Relaxed structures from a DFT study of AlSb (F-43m) with O on 6.25% of the Sb sites (1.1×10²¹ cm⁻³); periodic array of neutral dopants, at the undoped r2SCAN+rVV10 lattice

They can include metastable forms, forms that only their symmetry keeps from distorting, and reference structures, such as a clean host or a free molecule. Many lattices were held, and may come from another functional.

A doped cell (Al16Sb15O, net moment 0.9 μB), relaxed in r2SCAN on the undoped crystal's lattice:
{"group": "R3m", "cell": {"a": 17.418, "c": 10.666}, "sites": [["Al", "3a", 0, 0, 0.2542], ["Al", "9b", 0.0007, 0.5003, 0.2546], ["Al", "9b", 0.0636, 0.1272, 0.9178], ["Al", "9b", 0.1678, 0.0839, 0.5838], ["Al", "18c", 0.0831, 0.4123, 0.9138], ["O", "3a", 0, 0, 0.93], ["Sb", "9b", 0.0023, 0.5011, 0.0017], ["Sb", "9b", 0.0819, 0.1637, 0.6706], ["Sb", "9b", 0.1684, 0.0842, 0.3334], ["Sb", "18c", 0.0009, 0.2395, 0.9965]]}
